When tetragonal Ru2Co3Ni3 (P-4m2) is calculated with PET-OMat-S (machine-learned potential), the formation enthalpy is 0.2 eV per atom. When monoclinic ordered Sc0.5In0.5N (C2/m) (under biaxial strain of +0.8% in the (001) plane) is calculated with DFT (PBE), the E_strain is 1.478 meV atom⁻¹ and the mean biaxial stress (tension positive) is 2.534 GPa. When tetragonal TaWS8 (P422) is calculated with PET-OMat-S (machine-learned potential), the incompressibility is 64 GPa. We ran SevenNet-0 (machine-learned potential) on trigonal TiCoNiSi6 (P3m1) and found that its formation enthalpy is -0.4 eV per atom. When rhombohedral ZnSiN2 (R-3m) (under biaxial strain of -1% in the (0001) plane) is calculated with DFT (PBE), the E_strain is 3.461 meV atom⁻¹ and the mean biaxial stress (tension positive) is -6.241 GPa. We ran DFT (PBE) on 3C-SiC (under biaxial strain of +1% in the (001) plane) and found that its E_strain is 2.357 meV atom⁻¹ and its mean biaxial stress (tension positive) is 4.115 GPa. When rhombohedral GeBi2Te4 (R-3m) is calculated with rev-vdW-DF2, the conduction-band effective mass is 0.12 mₑ. We ran GFN1-xTB (tight binding) on wurtzite GaAs (P63mc) (+3.6% uniaxial strain along [11-20]) and found that its E_strain is 7.140 meV atom⁻¹ and its longitudinal stress in uniaxial tension (+) or compression (−) is 2.573 GPa. When tetragonal ordered MgHf0.5Ti0.5O3 (P4/mmm) is calculated with HSE06 hybrid DFT, the calculated VBM–CBM gap is 2.1 eV. We ran PET-OMat-S (machine-learned potential) on CaPtGa (Pnma) (+1% uniaxial strain along [100]) and found that its E_strain is 0.479 meV atom⁻¹ and its longitudinal stress in uniaxial tension (+) or compression (−) is 0.778 GPa. When tetragonal Au9InSnSb (P4mm) is calculated with r2SCAN meta-GGA, the density of states N(E) averaged over approximately EF ± 0.4 eV is 0.320 states/eV per atom. In the lab, unstrained Bi2Te3 (R-3m) shows a volume of 33.87 Å³/atom (diffraction). When rhombohedral Bi2Te3 (R-3m) (under biaxial strain of +1.2% in the (0001) plane) is calculated with PBE+D3(BJ), the volume per atom is 34 Å³/atom. When monoclinic Ga2AlP3 (Cc) is calculated with DFT (PBEsol), the volume per atom is 20 Å³/atom. We ran DFT-LDA on MgCoO2 (Pmmm) (+2% biaxial strain in the (100) plane, other dimensions held) and found that its maximum site-projected spin moment is 2.247 μB, its E_strain is 9.760 meV atom⁻¹ and its mean biaxial stress (tension positive) is 9.092 GPa. We ran GLLB-SC on trigonal ordered Ga0.5Al0.5N (P3m1) (under biaxial strain of -0.8% in the (0001) plane) and found that its conduction-band effective mass is 0.29 mₑ. We ran MACE-MPA-0 (machine-learned potential) on Ba2FeNbO6 (P4/mmm) (remark: not the ground state) and found that its minimum optical phonon frequency ω_min at the Γ point (imaginary modes negative) is -113.0 cm^-1. We ran PBE+U on rhombohedral Ba2SrV2O8 (R3m) and found that its unit-cell edge length a is 5.824 Å and its c is 21.04 Å. We ran SevenNet-0 (machine-learned potential) on orthorhombic Fe2PdPt3Ni2 (Cmmm) and found that its volume per atom is 14 Å³/atom. We ran r2SCAN meta-GGA on monoclinic Ta2S5 (C2/m) and found that its ρ is 4.130 g/cm³, its avg. NN distance rNN is 2.292 Å, its unit-cell edge length a is 9.728 Å, its unit-cell parameter b is 8.312 Å, its c is 6.570 Å and its interaxial angle β in the conventional cell is 127.8 degrees. Experiment gives MoSi2 (I4/mmm) a Young's modulus of 421 GPa (ceramic). Experiment gives MoSi2 (tetragonal, I4/mmm) a shear modulus of 164.8 GPa (sample density 5.991 g/cm3, about 96% dense). We ran DFT-LDA on beta-MoSi2 and found that its Hill shear modulus is 162.7 GPa, its Young's modulus (Voigt–Reuss–Hill average) is 394.3 GPa, its C11 is 446.7 GPa, its C12 is 84.50 GPa, its C13 is 134.9 GPa and its C33 is 454.0 GPa. When orthorhombic Si2CN4 (Aea2) is calculated with GFN1-xTB (tight binding), the volume per atom is 14 Å³/atom. We ran DFT (PBEsol) on alpha-NaAlO2 (under biaxial strain of +2.4% in the (0001) plane) and found that its directional harmonic mean hole mass ⟨1/mh*⟩⁻¹ is 2.125 mₑ. When monoclinic ordered Ta0.5Nb0.5As0.25P0.75 (Cm) (under biaxial strain of +2.4% in the (010) plane) is calculated with PET-MAD-S 1.6 (machine-learned potential), the E_strain is 17.02 meV atom⁻¹ and the mean biaxial stress (tension positive) is 6.837 GPa. When InAlO3 (P63/mmc) (+1.5% biaxial strain in the (0001) plane) is calculated with LAK, the conduction-band effective mass is 0.29 mₑ. When In3Ga2P2As3 (R3m) (at 3 GPa) is calculated with PBE0, the calculated VBM–CBM gap is 1.5 eV. We ran DFT (PBEsol) on orthorhombic EuAg3Au2 (Cmmm) and found that its unit-cell edge length a is 5.553 Å, its unit-cell parameter b is 9.551 Å, its c is 4.581 Å, its ρ is 11.89 g/cm³ and its avg. NN distance rNN is 2.841 Å. In experiments on PrBi2O4I (P4/mmm) at ambient pressure, the volume is 18.94 Å³/atom (diffraction). We ran DFT (PBEsol) on tetragonal PrBi2O4I (P4/mmm) (at 12 GPa) and found that its volume per atom is 16 Å³/atom. We ran DFT (PBEsol) on Sc3Ga5BAl3N12 (P31m) (-1% biaxial strain in the (10-10) plane) and found that its volume per atom is 11 Å³/atom. We ran PW91 on a 2D sheet of ordered GaSe0.5S0.5 (uniaxial ε = -1% along the shortest lattice translation) and found that its calculated direct gap Eg,dir is 2.152 eV. We ran r²SCAN+rVV10 on hexagonal NbReB4 (P-6m2) and found that its density of states N(E) averaged over approximately EF ± 0.4 eV is 0.273 states/eV per atom. When monoclinic Ge2SiN4 (P21/m) (+1% uniaxial deformation along [001]) is calculated with DFT (PBE), the calculated direct gap Eg,dir is 2.661 eV. When alpha-CoSO4 is calculated with DFT (PBE) (remark: doubtful), the minimum optical phonon frequency ω_min at the Γ point (imaginary modes negative) is 95.91 cm^-1.